Simulation summary

Sc3HfC2 [P-3m1] by LDA → bulk modulus 96 GPa
Hf5TiO12 [P1], interstitial He by r²SCAN → change of the cell's net moment with one He atom added 0.00 μB
MgPtGe [P-62m], (30-32) surface by r²SCAN → work function 4.20 eV
CoMn2Rh3O8 [R-3m] by r²SCAN → net magnetic moment 0.00 μB/atom
Cs4NbAlSb4 [I222], interstitial H by the study of a defect (r2SCAN+rVV10, against HSE06's band edges) → defect's formation energy in mid-gap, under the growth that favours it 1.17 eV
BaSrHf2O6 [P4/mmm], (201) surface by r²SCAN → surface energy 1.42 J/m2
MoGeSi [I4mm], H_i center by r²SCAN (remark: in a cell of 15 atoms) → binding energy of one added H atom -1.21 eV, volume that one added H atom takes up 3.5 Å³
NiGe2O6 [P42/mnm] by HSE06 → computed least direct gap 1.68 eV, computed band gap with spin-orbit coupling 1.66 eV
MgZn5O6 [Cm] by the study of doping limits (r2SCAN, against HSE06's band edges) → p-type doping limit above the valence-band top 0.18 eV, n-type doping limit below the conduction-band bottom -1.76 eV
pyrochlore Cd2Nb2O7 by r²SCAN → volume 12.7 Å³/atom; vs experimental value: volume 12.67 Å³/atom (diffraction)
PdAuIn2 [Fm-3m] by r²SCAN → density 11.86 g/cm³, energy above competing phases 107 meV/atom, cohesive energy 3.40 eV/atom, states at Fermi level 0.23 per eV per atom
MoSe2 [R3m], carriers: electrons by a thermal average over PBEsol's bands (fitted to HSE06's, with spin-orbit coupling) → electrons' conductivity mass on HSE06's bands 0.508 mₑ
Li3Ga3N4 [R3m], (11-20) surface plane by r²SCAN → surface energy 1.38 J/m2
Mn2Rh3Sb [P-3m1] by r²SCAN → formation energy -0.52 eV/atom
AgAuSc2O4 [R-3m] by r²SCAN → net magnetic moment 0.00 μB/atom
Nb4Al4Si4C11 [P3m1] by r²SCAN → bulk modulus 230 GPa